DFT results

Task: estimate the r²SCAN result for Ni₃Ti₃SiP₂ (P-62m, #189).
Answer: energy above competing phases 9 meV/atom

In the lab, Hf3N4 (I-43d) shows a volume of 10.75 Å³/atom (diffraction).
Q: What does GGA-PBE give for cubic Hf₃N₄?
A: The volume is 10.9 Å³ per atom.